DFT results

Within DFT (r2SCAN), wurtzite MgTe (space group P63mc) is found to have a ρ of 3.73 g/cm^3, an energy above the convex hull of competing phases of -526 meV per atom and a cohesive energy per atom of 3.05 eV/atom. Experimentally, MgTe (P63mc) has a density of 3.85 g/cm³ (wurtzite). Experimentally, MgTe (phase not stated) has a cohesive energy of 571 kJ/mol, or 2.96 eV per atom (heats of formation).

Within DFT (r2SCAN), the (101) surface of Tl2SeBr6 (space group I4/m) is found to have a surface energy γ of 0.07 J/m².

Within optB86b-vdW, ZrPtSn (space group F-43m) is found to have a formation energy from the elements of -1.02 eV/atom.

Y2O2Se (space group P-3m1) was studied in full matrix elements in PBEsol, on HSE06's bands, where its μ_n computed using full matrix elements equals 51 cm² V⁻¹ s⁻¹ and its hole mobility calculated with full matrix elements equals 32 cm² V⁻¹ s⁻¹.

Within DFT (r2SCAN), CaGeO3 (space group R-3) is found to have a magnetization M of 0.00 μB/atom.

Within DFT (r2SCAN), SnGeSi2 (space group I-42d) is found to have a shear modulus μ of 51 GPa and a Young modulus of 125 GPa.

Within r2SCAN+rVV10, TlLuTe2 (space group R-3m) is found to have a ρ of 7.99 g/cm^3, an energy above the convex hull of competing phases of -50 meV per atom and a cohesive energy per atom of 4.14 eV/atom. Measurements on it find a density of 7.73 g/cm³ (α-NaFeO2 type, X-ray density).

Ca3Al3N5 (space group P-1) (compare: mixture) was studied in RPBE against the same mixture relaxed again, where its RPBE reaction energy for formation from the competing phases equals -7 meV per atom.

ZrMo3N4 (space group Pm-3m) was studied in DFT (PBEsol), where its formation energy from the elements equals -0.64 eV/atom.

Within DFT (r2SCAN), AgC3N4H2 (space group Pna2_1) is found to have a calculated minimum direct band gap of 2.09 eV.

A (10-1) slab of Sr2Au3Bi (space group P2_1/m) was studied in DFT (PBEsol), where its work function Φ equals 3.84 eV.

Cu2HgSiSeS3 (space group Cm) was studied in DFT (r2SCAN), where its r2SCAN phonon thermal conductivity in the a direction at 300 K from Boltzmann transport theory equals 1.57 W m-1 K-1, its κ_lat,b (300 K, BTE, r2SCAN) equals 1.42 W m-1 K-1, its c-axis phonon thermal conductivity κ_ph at T = 300 K (Boltzmann transport equation, r²SCAN meta-GGA) equals 1.13 W m-1 K-1, its phonon mean free path at which the normalized cumulative κ_L reaches 0.5 (BTE with r2SCAN, T = 300 K) equals 42.6 nm, its lattice contribution to the thermal conductivity at 300 K (directional average, single isotope per element, r2SCAN + BTE) equals 1.28 W m-1 K-1 and its proportion of heat-carrying phonon scattering due to four-phonon interactions in an r2SCAN BTE calculation at 300 K equals 25.6 %.

Zn2GeO4 (space group Pnma) was studied in hybrid DFT (HSE06), where its static dielectric constant ε_0 equals 6.7. In the lab, Zn2GeO4 (R-3) shows a static permittivity of 7.02 (polycrystal, infrared dispersion analysis).

Within DFT (PBEsol), hexagonal BaAl2O4 (space group P63) (temperature: 300) is found to have a PBEsol phonon thermal conductivity in the c direction at 300 K from the Boltzmann transport equation of 2.04 W m-1 K-1.

ZrTi4N2 (space group R-3m) was studied in r2SCAN+D4, where its formation energy from the elements equals -1.19 eV/atom.

Lu2MoO6 (space group C2/c) was studied in AMSET without the carriers' screening of phonons (r2SCAN's bands fitted to HSE06's, with spin-orbit coupling), where its ratio of POP to total scattering rate for electrons in the pristine crystal at T = 900 K equals 92 %, its n-type power factor anisotropy at 900 K (AMSET, best-axis peak over worst-axis value at the same doping) equals 10.5, its AMSET power factor at 900 K and optimal electron doping along the most favourable axis equals 0.7 μW/(cm K²), its σ (AMSET, n_e = 10¹⁹ cm⁻³, T = 900 K) equals 0.00 S/cm and its electron mobility at n = 10¹⁹ cm⁻³ and 900 K (AMSET) equals 0.0 cm² V⁻¹ s⁻¹.

Within DFT (r2SCAN), MgCdZn2S4 (space group I-4) is found to have a bulk modulus K of 69 GPa.

Within DFT (r2SCAN), MgPtO3 (space group R-3) is found to have a bulk modulus K of 177 GPa.

A (331) slab of Li3Ir (space group Fm-3m) was studied in DFT (r2SCAN), where its surface energy γ equals 0.07 J/m².

A (10-14) slab of 9R Li (space group R-3m) was studied in DFT (r2SCAN), where its surface energy γ equals 0.50 J/m².

Mn2VO5 (space group Pnma) was studied in hybrid DFT (HSE06) (remark: the magnetic order is undecided), where its magnetization M equals 0.12 μB/atom.

A (01-12) slab of In3CrF6 (space group R-3) was studied in DFT (r2SCAN), where its VBM depth below vacuum equals 4.90 eV.

Within DFT (r2SCAN), Sc3P2Te (space group P6_3/mmc) is found to have a ρ of 4.32 g/cm^3, an energy above the convex hull of competing phases of -9 meV per atom, a cohesive energy per atom of 5.17 eV/atom and a density of states at the Fermi energy of 0.27 per eV per atom.

Within Boltzmann equation in r2SCAN, wurtzite-stannite Cu2MgSiS4 is found to have a relative coherence contribution to the lattice thermal conductivity at 300 K (BTE, r2SCAN) of 4.00 %, a ratio of maximum to minimum directional lattice thermal conductivity at 300 K from the Boltzmann transport equation with the r2SCAN functional of 1.30, a lattice thermal conductivity along the least conductive direction at 300 K (BTE, r2SCAN) of 4.15 W m-1 K-1, a ⟨Γ/ω⟩ (phonon BTE, r2SCAN, 300 K) of 2.70 % and a mean phonon thermal conductivity at 300 K calculated with the r2SCAN functional of 4.84 W m-1 K-1.

Within DFT (r2SCAN), Ta6Nb5Rh (space group Immm) is found to have a product of bulk resistivity and electron mean free path of 7.5 10⁻¹⁶ Ω m², a resistivity times electron mean free path along the axis where the product is smallest of 5.9 10⁻¹⁶ Ω m², a highest ρλ among the transport axes of 9.2 10⁻¹⁶ Ω m² and a charge-current spin polarization P_j (majority spin positive) of 0.00 %.

Within DFT (r2SCAN), Ca3RhC4 (space group C2/m) is found to have a shear modulus μ of 32 GPa and a Young modulus of 83 GPa.

Within DFT (r2SCAN), a (10-10) slab of Tb7MnBr12 (space group R-3) is found to have a surface energy γ of 0.19 J/m².

Ni2Sb3 (space group P6_3/mmc) was studied in DFT (r2SCAN), where its volume per atom equals 19.8 A^3/atom.

Within r2SCAN, with independent particles, La4ZrN5 (space group I4) is found to have a k (film, λ = 248 nm) of 1.27 and a film n at 248 nm of 2.75.

Within DFT (r2SCAN), Mn3Ru (space group P4/mmm) is found to have a bulk modulus K of 134 GPa.

Rb2CeO3 (space group C2/m) was studied in DFT (r2SCAN), where its bulk modulus K equals 65 GPa.

Sc4BiS2 (space group Cmcm) was studied in DFT (r2SCAN), where its magnetization M equals 0.00 μB/atom.